Computed values

In₃O₄I in P4/mmm | optB88-vdW | mean density of states in a window of roughly ±0.2 eV centred on E_F 0.060 states/eV per atom
WRu₂Ni in P4/mmm, ε_[001] = -1%, uniaxial | HSE06 | calculated band gap E_g 0.00 eV
GeSi3 in Cc | PBEsol | mean density of states in a window of roughly ±0.2 eV centred on E_F 0.150 states/eV per atom
CdZrZn₂ in P4/mmm, lattice fixed to that of MgZrZn₂ | WC | mean density of states in a window of roughly ±0.2 eV centred on E_F 0.434 states/eV per atom | mean carrier speed at the Fermi energy 6.101 10⁵ m/s
Ti₃VC₂ in R3̄m | PBEsol | min. optical phonon freq. at Γ (imag. as negative) 167.8 cm^-1 | phonon resistivity ρ_ph perpendicular to c at T = 300 K 39.30 μΩ-cm | phonon-limited resistivity along the c axis at 300 K 44.23 μΩ-cm | electron-phonon mass enhancement parameter λ 0.416 | electronic mean free path at T = 300 K 3.639 nm
zirconium diselenide (ZrSe₂) in Cmc2₁ | r²SCAN+D3(BJ) | calculated band gap E_g 0.76 eV; vs observed: ZrSe2 (P-3m1): band gap 1.12 eV (single crystal, optical absorption)
TaAu5 in Cmmm | HSE06 | calculated band gap E_g 0.00 eV
MgGeAsP in I2₁2₁2₁ | LDA | hole conductivity effective mass (directional harmonic mean) 0.209 mₑ | E_mix (ref. MgGeP₂ and MgGeAs₂, both I4̄2d) 5.282 meV atom⁻¹